Calculated properties

Task: estimate the LDA result for SiGe [R-3m] (-1% biaxial strain in the (11-20) plane).
Answer: lowest zone-center optical phonon frequency (negative if imaginary) 75.79 cm⁻¹

Task: estimate the MACE-MPA-0 (machine-learned potential) result for LuSi2 [P6/mmm] (+1% biaxial strain in the (0001) plane).
Answer: lowest zone-center optical phonon frequency (negative if imaginary) 143.6 cm⁻¹

Q: What does PET-OMat-S (machine-learned potential) give for InGaSeTe [Ima2]?
A: The lowest zone-center optical phonon frequency (negative if imaginary) is -47.60 cm⁻¹.

Q: What does MACE-MPA-0 (machine-learned potential) give for SnSiO4 [P321]?
A: The lowest zone-center optical phonon frequency (negative if imaginary) is -86.20 cm⁻¹.

Task: estimate the LDA result for CuAu-ordered GaInSb2.
Answer: lowest zone-center optical phonon frequency (negative if imaginary) 43.05 cm⁻¹

Q: What does PET-OMat-S (machine-learned potential) give for Al3CuPt [P3m1]?
A: The lowest zone-center optical phonon frequency (negative if imaginary) is 108.9 cm⁻¹.

Task: estimate the PBEsol result for L10 FeNi [P4/mmm].
Answer: lowest zone-center optical phonon frequency (negative if imaginary) 212.1 cm⁻¹

Q: What does PET-OMAD-S (machine-learned potential) give for MoTiN2 [P-3m1] (on the lattice of ZrMoN2)?
A: The lowest zone-center optical phonon frequency (negative if imaginary) is 156.8 cm⁻¹.

Q: What does GFN1-xTB (tight binding) give for In2PAs [P-4m2]?
A: The lowest zone-center optical phonon frequency (negative if imaginary) is 33.27 cm⁻¹.

Task: estimate the PET-OMat-S (machine-learned potential) result for Ti2MoZrO8 [C222].
Answer: lowest zone-center optical phonon frequency (negative if imaginary) -116.7 cm⁻¹

Q: What does GFN1-xTB (tight binding) give for Ge [P43212] (+2.4% uniaxial strain along [110])?
A: The lowest zone-center optical phonon frequency (negative if imaginary) is 53.41 cm⁻¹.

Task: estimate the MACE-MPA-0 (machine-learned potential) result for NbHfC2 [P-6m2].
Answer: lowest zone-center optical phonon frequency (negative if imaginary) 57.96 cm⁻¹

Q: What does PET-MAD-S 1.6+D3(BJ) (machine-learned potential) give for SnSi2O6 [C222]?
A: The lowest zone-center optical phonon frequency (negative if imaginary) is -93.89 cm⁻¹.

Q: What does SevenNet-l3i5 (machine-learned potential) give for BaSrNI [R3m]?
A: The lowest zone-center optical phonon frequency (negative if imaginary) is 48.81 cm⁻¹.

Task: estimate the vdW-DF2 result for rock-salt HfC (+3.38% shear strain between [001] and [110]).
Answer: lowest zone-center optical phonon frequency (negative if imaginary) 369.4 cm⁻¹

Task: estimate the MACE-MPA-0 (machine-learned potential) result for Mg6ZnSe7 [R-3m].
Answer: lowest zone-center optical phonon frequency (negative if imaginary) 37.02 cm⁻¹

Task: estimate the SevenNet-l3i5+D3(BJ) (machine-learned potential) result for Al4Te2SeS [P3m1].
Answer: lowest zone-center optical phonon frequency (negative if imaginary) 16.55 cm⁻¹

Q: What does SevenNet-0 (machine-learned potential) give for Au2O3F [R-3m]?
A: The lowest zone-center optical phonon frequency (negative if imaginary) is -147.6 cm⁻¹.

Q: What does PBE+D3(BJ) give for ZnMg2Cl6 [C2/m] (+2% biaxial strain in the (001) plane, other dimensions held)?
A: The lowest zone-center optical phonon frequency (negative if imaginary) is 84.09 cm⁻¹, the orientationally averaged electronic relative permittivity ε_r,∞ is 3.037 and the long-wavelength index of refraction (isotropic average) is 1.743.

Q: What does PBEsol give for FeLiP [P4/nmm] (-1.5% uniaxial strain along [001])?
A: The lowest zone-center optical phonon frequency (negative if imaginary) is 250.0 cm⁻¹.

Q: What does PET-MAD-S 1.6 (machine-learned potential) give for Ta2I [C2/m]?
A: The lowest zone-center optical phonon frequency (negative if imaginary) is 59.49 cm⁻¹.

Task: estimate the MACE-MPA-0 (machine-learned potential) result for WNbTiC3 [P3m1].
Answer: lowest zone-center optical phonon frequency (negative if imaginary) 65.40 cm⁻¹

Task: estimate the PBE result for hexagonal TiBaO3 (-1% uniaxial strain along [1-100]).
Answer: lowest zone-center optical phonon frequency (negative if imaginary) -158.9 cm⁻¹

Task: estimate the PBEsol result for gamma-Si3N4 [Fd-3m] (at 4.5 GPa).
Answer: lowest zone-center optical phonon frequency (negative if imaginary) 313.1 cm⁻¹ and orientationally averaged electronic relative permittivity ε_r,∞ 5.259
When Si3N4 (amorphous) at ambient pressure is measured, the electronic permittivity is 4.2.

Q: What does PBEsol give for 2H-SiC [P63mc] (-0.75% biaxial strain in the (0001) plane)?
A: The lowest zone-center optical phonon frequency (negative if imaginary) is 252.9 cm⁻¹.

Q: What does PET-MAD-S 1.6+D3(BJ) (machine-learned potential) give for WSSe [P-3m1] (+2.4% uniaxial strain along [1-100], other dimensions held)?
A: The lowest zone-center optical phonon frequency (negative if imaginary) is 15.58 cm⁻¹.

Q: What does MACE-MPA-0 (machine-learned potential) give for ZrHgCO [P3m1]?
A: The lowest zone-center optical phonon frequency (negative if imaginary) is 12.50 cm⁻¹.

Q: What does PBE give for Al2GaN3 [Cmc21]?
A: The lowest zone-center optical phonon frequency (negative if imaginary) is 173.7 cm⁻¹, the orientationally averaged electronic relative permittivity ε_r,∞ is 4.943 and the long-wavelength index of refraction (isotropic average) is 2.223.
As measured, Al2GaN3 (alloy, P63mc) has a refractive index of 2.211 (film, along c, prism coupling at 632.8 nm).

Q: What does MACE-MPA-0 (machine-learned potential) give for Ni2TaTiSi4 [P2/m]?
A: The lowest zone-center optical phonon frequency (negative if imaginary) is 101.8 cm⁻¹.

Task: estimate the PET-OMat-S (machine-learned potential) result for HgPbS2 [P3m1].
Answer: lowest zone-center optical phonon frequency (negative if imaginary) 16.29 cm⁻¹

Q: What does PBEsol give for LuYAl2O6 [P4/mmm]?
A: The lowest zone-center optical phonon frequency (negative if imaginary) is -116.3 cm⁻¹ and the orientationally averaged electronic relative permittivity ε_r,∞ is 4.611.

Q: What does SevenNet-l3i5 (machine-learned potential) give for Cs2TaNbO6 [P4/mmm]?
A: The lowest zone-center optical phonon frequency (negative if imaginary) is -304.0 cm⁻¹.